{"compound": "Zr4Ge5As", "space_group": "Cmcm", "system": "(010) surface", "method": "r2SCAN meta-GGA", "surface energy [J/m2]": 0.8}
{"compound": "CuInTeS", "space_group": "I212121", "system": "(011) surface", "method": "r2SCAN+rVV10", "surface energy [J/m2]": 0.5}
{"compound": "Rb2SnSi3O9", "space_group": "P63/m", "method": "r2SCAN meta-GGA", "bulk modulus [GPa]": 80}
{"compound": "ScTi5N4", "space_group": "P-1", "system": "copper dissolved at low concentration", "method": "r2SCAN meta-GGA", "heat of solution of Cu [eV]": 2.93, "heat of solution of Cu at saturation [eV]": 3.01, "change of volume by one atom of Cu [Å³]": 0.1, "excess of the heat at saturation over that from the element [eV]": 0.07}
{"compound": "FeAu", "space_group": "P4/nmm", "method": "r2SCAN meta-GGA", "density [g/cm³]": 14.07, "cohesive energy [eV/atom]": 4.00, "states at Fermi level [per eV per atom]": 0.698}
{"compound": "WMo2O6", "space_group": "I4/m", "method": "r2SCAN+U", "calculated least direct gap [eV]": 2.24}
{"compound": "(101)-oriented kesterite-type copper zinc silicon sulfide surface", "method": "r2SCAN meta-GGA", "surface energy [J/m2]": 0.5}
{"compound": "KSbTe2", "space_group": "R-3m", "method": "r2SCAN+rVV10", "shear modulus [GPa]": 18, "Young's modulus [GPa]": 46}
{"compound": "(101)-oriented KTl4In5Se10 surface", "space_group": "I4/mcm", "method": "r2SCAN+rVV10", "surface energy [J/m2]": 0.4}
{"compound": "Hf5BN3", "space_group": "P3m1", "method": "r2SCAN meta-GGA", "Young's modulus [GPa]": 356}
{"compound": "PbMgF6", "space_group": "R-3", "measured": "volume = 13.88 Å³/atom (diffraction)", "method": "r2SCAN meta-GGA", "volume [Å³/atom]": 14}
{"compound": "CsScHf3Te2S6", "space_group": "P-3m1", "method": "r2SCAN+rVV10", "magnetic moment [μB/atom]": 0.0}
{"compound": "ThV2O7", "space_group": "Pmmn", "method": "r2SCAN+U", "formation energy [eV/atom]": -2.9}
{"compound": "Pd17Se15", "space_group": "Pm-3m", "system": "(100) surface, slab: large", "method": "RPBE", "adsorption energy of H by RPBE [eV]": 0.08, "adsorption energy of CO by RPBE [eV]": -1.07, "adsorption energy of H less that of CO by RPBE [eV]": 1.16}
{"compound": "Ta8Si9As7", "space_group": "P4mm", "method": "r2SCAN meta-GGA", "density [g/cm³]": 9.64, "energy above competing phases [meV/atom]": 8, "cohesive energy [eV/atom]": 5.77, "states at Fermi level [per eV per atom]": 0.24}
{"compound": "Cd2ZnTe2Se", "space_group": "Cmc21", "system": "neutral Cd vacancy, Cd-rich", "method": "r2SCAN+rVV10", "formation energy [eV]": 2.9}